Simulation summary

At the MS2 level, a sheet of GeSb2Te4 (remark: doubtful) shows an IP of 4.64 eV.

According to DFT (LDA), B4N3P (R-3m) (+1.5% shear strain between [1-100] and [11-20]) has a me* of 0.67 m_0.

According to DFT (LDA), trigonal WReS3Se (P3m1, no. 156) has a net magnetization of 0.07 μB/atom.

According to DFT (LDA), tetragonal NaBiO2 (P4mm, no. 99) (remark: doubtful: it relaxed to a cell whose proportions differ from the given one's by over 8%) has a volume of 14.8 Å³/atom. In the lab, NaBiO2 (C2/c) shows a volume of 15.60 Å³/atom (diffraction).

At the DFT (LDA) level, a sheet of SnSe shows an IP of 4.47 eV.

According to HSE06@PBE, cubic PbZr3O4F6 (Fm-3m, no. 225) (at 16 GPa) has a calculated band gap of 3.86 eV.

At the DFT-PBE level, orthorhombic NaBO2 (Amm2, no. 38) shows a volumetric mass density of 2.372 g/cm³, an avg. NN distance rNN of 1.606 angstrom, a unit cell dimension a of 2.542 angstrom, a b of 3.434 angstrom, a c-axis lattice parameter of 10.55 angstrom and a mean distance between the O site and its first-shell neighbors of 1.425 angstrom. When NaBO2 (R-3c) is measured, the density is 2464 kg/m³ (298 K).

At the MACE-MPA-0 (machine-learned potential) level, HfZr2SnO8 (Amm2) shows a volume of 11.7 Å³/atom.

At the rVV10 level, CsCl-type AuLi (Pm-3m) shows a volume of 15.6 Å³/atom.

At the PET-OMat-S (machine-learned potential) level, tetragonal VF2Cl (P4/mmm, no. 123) (biaxial ε∥ = +1.5%, (110) plane) shows an elastic strain energy of 2.928 meV per atom and an average in-plane normal stress (+ tensile, − compressive) of 1.687 GPa.

According to DFT-PBE, Ni2AsSb (P-6m2) (remark: doubtful: it includes the strain energy of another functional's geometry) has a formation enthalpy of -0.24 eV/atom.

At the DFT-PBEsol level, layered perovskite Sr2MoO4 (I4/mmm) (-1.6% biaxial strain in the (100) plane) shows a c-axis lattice parameter of 12.60 angstrom, a volumetric mass density of 5.921 g/cm³, an avg. NN distance rNN of 2.090 angstrom, a distance from oxygen to the closest atom in its first coordination shell of 1.907 angstrom, a distance from oxygen to the furthest atom in its first coordination sphere of 2.074 angstrom and a strain along the (100) plane normal of 0.925 %. Experiment gives unstrained Sr2MoO4 (I4/mmm) a = 3.918, c = 12.854 Å (powder X-ray diffraction).